crystal	symmetry	system	method	remark	result	expt.
ordered ZnGa0.5Al1.5O4	R-3m, rhombohedral	(0001) plane strained biaxially by -1.2%	PET-MAD-S 1.6 (machine-learned potential)	-	average κL at 300 K 25.90 W/m-K; basal-plane (⊥ c) lattice thermal conductivity at T = 300 K 24.20 W/m-K; c-axis lattice thermal conductivity at 300 K 29.30 W/m-K; Tr(κL)/3 at 300 K with zero isotopic mass variance 26.76 W/m-K	-
MgZn2Te3	Imm2	-	PET-OMAD-S (machine-learned potential)	-	average κL at 300 K 12.40 W/m-K; Tr(κL)/3 at 300 K with zero isotopic mass variance 12.82 W/m-K	-
cadmoselite (cadmium(II) selenide)	-	sheared by +3.38% between the [1-100] and [0001] axes	r2SCAN	doubtful	average κL at 300 K 7.279 W/m-K; Tr(κL)/3 at 300 K with zero isotopic mass variance 7.444 W/m-K	unstrained CdSe (P63mc): thermal conductivity 9 W/(m K) (295 K)
fluorite-type strontium dichloride	Fm-3m, cubic	(111) plane strained biaxially by -2.4%	PET-OMat-S+D3(BJ) (machine-learned potential)	-	average κL at 300 K 2.770 W/m-K; basal-plane (⊥ c) lattice thermal conductivity at T = 300 K 2.832 W/m-K; c-axis lattice thermal conductivity at 300 K 2.645 W/m-K; Tr(κL)/3 at 300 K with zero isotopic mass variance 2.787 W/m-K	unstrained SrCl2 (Fm-3m): thermal conductivity 2.2074 W/(m K) (ceramic, 299.01 K, hot pressed with 3 vol% TiO2, corrected for TiO2 and radiation, radial heat flow), thermal conductivity 2.11 W/(m K) (ceramic, 300 K, hot-pressed, impure, corrected for 3 vol% TiO2 opacifier)
yttrium selenide fluoride	P6_3/mmc, hexagonal	-	PET-MAD-S 1.6 (machine-learned potential)	-	average κL at 300 K 4.499 W/m-K; basal-plane (⊥ c) lattice thermal conductivity at T = 300 K 4.277 W/m-K; c-axis lattice thermal conductivity at 300 K 4.943 W/m-K; Tr(κL)/3 at 300 K with zero isotopic mass variance 4.591 W/m-K	-
ordered Sc0.25In0.5Ga0.25N	P3m1, trigonal	-	PET-MAD-S 1.6 (machine-learned potential)	-	average κL at 300 K 48.29 W/m-K; basal-plane (⊥ c) lattice thermal conductivity at T = 300 K 55.95 W/m-K; c-axis lattice thermal conductivity at 300 K 32.97 W/m-K; Tr(κL)/3 at 300 K with zero isotopic mass variance 48.90 W/m-K	-
CdSiP2	I-42d	-	PET-OMat-S (machine-learned potential)	-	average κL at 300 K 11.55 W/m-K; basal-plane (⊥ c) lattice thermal conductivity at T = 300 K 11.88 W/m-K; c-axis lattice thermal conductivity at 300 K 10.88 W/m-K; Tr(κL)/3 at 300 K with zero isotopic mass variance 11.88 W/m-K	thermal conductivity 13.6 W/(m K) (295 K), thermal conductivity 13.6 W/(m K) (chalcopyrite, single crystal)
wurtzite magnesium selenide	P6_3mc, hexagonal	-	r2SCAN	-	average κL at 300 K 25.39 W/m-K; basal-plane (⊥ c) lattice thermal conductivity at T = 300 K 24.22 W/m-K; c-axis lattice thermal conductivity at 300 K 27.72 W/m-K; Tr(κL)/3 at 300 K with zero isotopic mass variance 28.10 W/m-K	-
cubic gallium mononitride	-	-	PBEsol	-	average κL at 300 K 206.8 W/m-K; Tr(κL)/3 at 300 K with zero isotopic mass variance 288.1 W/m-K	GaN (P63mc): thermal conductivity 1.95 W/(cm K)
zinc monoxide	-	-	PBEsol	-	average κL at 300 K 48.94 W/m-K; c-axis lattice thermal conductivity at 300 K 53.06 W/m-K; Tr(κL)/3 at 300 K with zero isotopic mass variance 54.35 W/m-K	thermal conductivity 60 W/(m K) (wurtzite, 300 K), thermal conductivity 54 W/(m K) (single crystal, along c, 300 K)
AgP2	P21/c	-1% biaxial strain in the (100) plane	PET-OMat-S (machine-learned potential)	-	average κL at 300 K 0.957 W/m-K; Tr(κL)/3 at 300 K with zero isotopic mass variance 0.957 W/m-K	unstrained AgP2 (P21/c): thermal conductivity 1.2 W/(m K) (polycrystal, 295 K, less the electrons' part, lattice part of the measured thermal conductivity)
NiAs-type magnesium telluride	-	-	PET-MAD-S 1.6+D3(BJ) (machine-learned potential)	-	average κL at 300 K 4.057 W/m-K; basal-plane (⊥ c) lattice thermal conductivity at T = 300 K 3.594 W/m-K; c-axis lattice thermal conductivity at 300 K 4.985 W/m-K; Tr(κL)/3 at 300 K with zero isotopic mass variance 4.142 W/m-K	-
ordered AlAs0.25Sb0.75	I-42m, tetragonal	-	PET-OMAD-S (machine-learned potential)	doubtful	average κL at 300 K 28.97 W/m-K; basal-plane (⊥ c) lattice thermal conductivity at T = 300 K 29.99 W/m-K; c-axis lattice thermal conductivity at 300 K 26.95 W/m-K; Tr(κL)/3 at 300 K with zero isotopic mass variance 29.45 W/m-K	-
sodium indate	R3m, rhombohedral	-	r2SCAN	-	average κL at 300 K 10.29 W/m-K; basal-plane (⊥ c) lattice thermal conductivity at T = 300 K 12.68 W/m-K; Tr(κL)/3 at 300 K with zero isotopic mass variance 10.30 W/m-K	-
Mg2Zn3O5	I4/mmm	+2% biaxial strain in the (001) plane	r2SCAN	-	average κL at 300 K 10.15 W/m-K; basal-plane (⊥ c) lattice thermal conductivity at T = 300 K 10.46 W/m-K; Tr(κL)/3 at 300 K with zero isotopic mass variance 10.25 W/m-K	-
ordered Ge0.75Si0.25	P-4m2, tetragonal	at a pressure of 8 GPa	PBEsol	doubtful	average κL at 300 K 37.98 W/m-K; basal-plane (⊥ c) lattice thermal conductivity at T = 300 K 40.29 W/m-K; c-axis lattice thermal conductivity at 300 K 33.37 W/m-K; Tr(κL)/3 at 300 K with zero isotopic mass variance 42.37 W/m-K	-
hawleyite (cadmium monosulfide)	-	uniaxial [001] strain of +2%	PET-OMAD-S (machine-learned potential)	-	average κL at 300 K 16.94 W/m-K; basal-plane (⊥ c) lattice thermal conductivity at T = 300 K 16.51 W/m-K; c-axis lattice thermal conductivity at 300 K 17.81 W/m-K; Tr(κL)/3 at 300 K with zero isotopic mass variance 17.87 W/m-K	unstrained CdS (P63mc): thermal conductivity 20 W/(m K) (283 K, handbook value); unstrained CdS (greenockite, P63mc): thermal conductivity 14 W/(m K) (in the basal plane); unstrained CdS (phase not stated): thermal conductivity 20 W/(m K) (along c, 300 K, lattice part)
gallium(III) antimonide	-	(111) plane strained biaxially by +1.6%	PET-OMat-S (machine-learned potential)	-	average κL at 300 K 21.38 W/m-K; basal-plane (⊥ c) lattice thermal conductivity at T = 300 K 21.02 W/m-K; c-axis lattice thermal conductivity at 300 K 22.09 W/m-K; Tr(κL)/3 at 300 K with zero isotopic mass variance 21.76 W/m-K	unstrained GaSb (F-43m): thermal conductivity 40 W/(m K) (300 K); unstrained GaSb (cubic, F-43m): thermal conductivity 0.33 W/(cm K) (300 K), thermal conductivity 0.35 W/(cm K) (298 K)
SnGe2STe2	P3m1, trigonal	at a pressure of 1 GPa	PET-OMAD-S (machine-learned potential)	-	average κL at 300 K 1.582 W/m-K; basal-plane (⊥ c) lattice thermal conductivity at T = 300 K 1.590 W/m-K; c-axis lattice thermal conductivity at 300 K 1.566 W/m-K; Tr(κL)/3 at 300 K with zero isotopic mass variance 1.591 W/m-K	-
magnesium zinc nitride (Mg2ZnN2)	I4/mmm, tetragonal	uniaxial [100] strain of -2%	r2SCAN	-	average κL at 300 K 19.30 W/m-K; basal-plane (⊥ c) lattice thermal conductivity at T = 300 K 18.41 W/m-K; c-axis lattice thermal conductivity at 300 K 21.08 W/m-K; Tr(κL)/3 at 300 K with zero isotopic mass variance 20.75 W/m-K	-
Al2PSb	Pmc21	at 2 GPa	PET-MAD-S 1.6 (machine-learned potential)	-	average κL at 300 K 29.10 W/m-K; Tr(κL)/3 at 300 K with zero isotopic mass variance 29.55 W/m-K	-
beryllium telluride	F-43m, cubic	-	PBEsol	-	average κL at 300 K 85.74 W/m-K; Tr(κL)/3 at 300 K with zero isotopic mass variance 176.8 W/m-K	-
ZnCd2STe2	I-4m2, tetragonal	-	PET-OMAD-S+D3(BJ) (machine-learned potential)	-	average κL at 300 K 5.512 W/m-K; basal-plane (⊥ c) lattice thermal conductivity at T = 300 K 6.030 W/m-K; Tr(κL)/3 at 300 K with zero isotopic mass variance 5.644 W/m-K	-
wurtzite zinc monoselenide	-	(11-20) plane strained biaxially by +1%	PET-OMat-S (machine-learned potential)	-	average κL at 300 K 12.64 W/m-K; basal-plane (⊥ c) lattice thermal conductivity at T = 300 K 12.66 W/m-K; c-axis lattice thermal conductivity at 300 K 12.58 W/m-K; Tr(κL)/3 at 300 K with zero isotopic mass variance 13.30 W/m-K	unstrained ZnSe (F-43m): thermal conductivity 0.19 W/(cm K) (298 K), thermal conductivity 18 W/(m K) (300 K, CVD material); unstrained ZnSe (cubic, F-43m): thermal conductivity 18 W/(m K) (single crystal)
AgLi2PO4	I-42m, tetragonal	-	r2SCAN	-	average κL at 300 K 4.276 W/m-K; basal-plane (⊥ c) lattice thermal conductivity at T = 300 K 4.713 W/m-K; c-axis lattice thermal conductivity at 300 K 3.401 W/m-K; Tr(κL)/3 at 300 K with zero isotopic mass variance 4.311 W/m-K	-
MgZn2S2Se	P3m1	+0.5% biaxial strain in the (0001) plane	PET-OMat-S (machine-learned potential)	-	average κL at 300 K 11.77 W/m-K; basal-plane (⊥ c) lattice thermal conductivity at T = 300 K 13.05 W/m-K; c-axis lattice thermal conductivity at 300 K 9.198 W/m-K; Tr(κL)/3 at 300 K with zero isotopic mass variance 12.29 W/m-K	-
potassium metatantalate	Pm-3m, cubic	sheared by +2.4% between the [110] and [001] axes	PET-OMAD-S (machine-learned potential)	-	average κL at 300 K 14.21 W/m-K; Tr(κL)/3 at 300 K with zero isotopic mass variance 14.29 W/m-K	unstrained KTaO3 (Pm-3m): thermal conductivity 13.1 W/(m K) (300 K)
lithium metagallate	I-42d, tetragonal	-	PET-OMAD-S (machine-learned potential)	-	average κL at 300 K 21.45 W/m-K; basal-plane (⊥ c) lattice thermal conductivity at T = 300 K 18.74 W/m-K; c-axis lattice thermal conductivity at 300 K 26.88 W/m-K; Tr(κL)/3 at 300 K with zero isotopic mass variance 21.99 W/m-K	LiGaO2 (Pna21): thermal conductivity 17 W/(m K) (single crystal, 295 K, 3-omega)
indium bismuth phosphide (In8Bi7P)	F-43m, cubic	-	PBEsol	doubtful; metallic, and in good metals electrons carry most of the heat; the lattice part leaves out scattering by electrons, so may be too high	average κL at 300 K 1.259 W/m-K; Tr(κL)/3 at 300 K with zero isotopic mass variance 1.259 W/m-K	-
Al2BP2As	I-4m2, tetragonal	uniaxial [100] strain of +2%	PET-OMat-S (machine-learned potential)	-	average κL at 300 K 22.24 W/m-K; basal-plane (⊥ c) lattice thermal conductivity at T = 300 K 25.96 W/m-K; Tr(κL)/3 at 300 K with zero isotopic mass variance 22.34 W/m-K	-
ordered Mg0.5Zn0.5S0.75Se0.25	P3m1, trigonal	-	PET-OMat-S (machine-learned potential)	-	average κL at 300 K 10.30 W/m-K; basal-plane (⊥ c) lattice thermal conductivity at T = 300 K 11.58 W/m-K; c-axis lattice thermal conductivity at 300 K 7.729 W/m-K; Tr(κL)/3 at 300 K with zero isotopic mass variance 10.71 W/m-K	-
ordered In0.125Ga0.875Sb	F-43m, cubic	-	r2SCAN	-	average κL at 300 K 21.09 W/m-K; Tr(κL)/3 at 300 K with zero isotopic mass variance 21.38 W/m-K	In0.125Ga0.875Sb (alloy, F-43m): thermal conductivity 0.08 W/(cm K) (polycrystal, 300 K)